Simulation summary

We ran DFT-PBEsol on Sr2LiNa3Se4 in Cm, monoclinic and found that its V/N is 26 Å^3/atom.
When ZrScN2 in P4/mmm, tetragonal (-0.5% [110] uniaxial strain) is calculated with optPBE-vdW (remark: without LO-TO splitting), the highest optical phonon frequency at Γ is 499 cm^-1.
When AgCu4Sr in F-43m, cubic is calculated with hybrid DFT (HSE06), the near-Fermi-level density of states (DOS, window half-width ≈ 0.2 eV) is 0.501 states/eV per atom.
We ran WC on NaErSe2 in R-3m and found that its near-Fermi-level density of states (DOS, window half-width ≈ 0.2 eV) is 4.100 states/eV per atom, its mean carrier speed at the Fermi energy is 0.278 10⁵ m/s, its spin polarization near E_F is -96.96 % and its largest on-site spin moment is 2.659 μ_B.
When HfCuAg3Zn in R3m is calculated with hybrid DFT (HSE06), the V/N is 17 Å^3/atom.
We ran hybrid DFT (HSE06) on FrGe2F5 in I4/mmm, tetragonal and found that its theoretical E_g^dir is 3.847 eV and its directional harmonic mean hole mass ⟨1/m_h*⟩⁻¹ is 0.554 mₑ.
As measured, BAs (F-43m) has a thermal conductivity of 1000 W/(m K) (zincblende, single crystal, grown by CVT with NH4I). When c-BAs is calculated with PET-OMat-S (machine-learned potential), the direction-averaged lattice contribution to the thermal conductivity at room temperature is 1022 W m-1 K-1 and the average lattice thermal conductivity of the isotopically pure crystal at room temperature is 1155 W m-1 K-1.
In the lab, unstrained ScCo3B2 (P6/mmm) shows a volume of 10.23 Å³/atom (diffraction). When ScCo3B2 in P6/mmm (+2% uniaxial strain along [11-20]) is calculated with MACE-MPA-0 (machine-learned potential), the V/N is 10 Å^3/atom.